DFT results

SrY2Se4 (Fd-3m) by PBEsol -> bulk modulus 49 GPa
CdIn2GeO6 (R-3, rhombohedral) by HSE06 -> calculated Eg 2.5 eV
LaAgCdAs2 (P3m1) by PET-OMat-S (machine-learned potential) (remark: without LO-TO splitting) -> highest optical phonon frequency at Γ 171 cm^-1
K2ThCu2S4 (C2/m) by PBEsol (remark: doubtful) -> ⟨ε∞⟩ 6.072, directionally averaged long-wavelength refractive index 2.464
barium disulfide (I4/mcm, tetragonal) by r2SCAN -> ΔEf -1.7 eV per atom
YAu2Al (Fm-3m) by PBEsol -> volume per atom 19 Å^3/atom
L12 NbRu3 (Pm-3m, cubic), under biaxial strain of -2.4% in the (111) plane, other dimensions fixed by r2SCAN -> lowest ω_opt(Γ) (< 0 if imaginary) 151.9 cm^-1
Cs2MgICl3 (Immm, orthorhombic) by PET-OMAD-S (machine-learned potential) -> maximum zone-centre vibrational frequency of the computational cell 260.9 cm^-1
InGa2AlP4 (Pmm2) by r2SCAN -> cell parameter a 3.930 Å, lattice constant b 3.935 Å, length of lattice vector c 11.18 Å, density 3.891 g/cm3, mean NN distance 2.393 Å
zinc metavanadate (Amm2, orthorhombic) by r2SCAN -> volume per atom 15 Å^3/atom [measured: ZnV2O6 (C2): volume 11.07 Å³/atom (diffraction)]
Ca2Rh3Li (R-3m, rhombohedral) by PBEsol -> bulk modulus 96 GPa
CuPdAs (F-43m, cubic) by r2SCAN -> DOS near EF (about ±0.2 eV) 0.490 states/eV per atom, average Fermi velocity 8.050 10⁵ m/s
greenockite (cadmium monosulfide), uniaxial strain ∥ [0001]: +1% by PET-OMAD-S (machine-learned potential) -> elastic strain energy 0.475 meV atom⁻¹, uniaxial stress σ (positive in tension) 0.643 GPa
Zr3TiAg2Cu2 (I4mm, tetragonal) by r2SCAN -> volume per atom 18 Å^3/atom
RbNa2SbO4 (I-42m, tetragonal), under biaxial strain of +3% in the (001) plane, other dimensions fixed by r2SCAN (remark: without LO-TO splitting) -> highest optical phonon frequency at Γ 702 cm^-1
MnPtCu2 (I4/mmm, tetragonal), uniaxial strain ∥ [110]: +3% by HSE06 -> net spin moment 1.1 μ_B/atom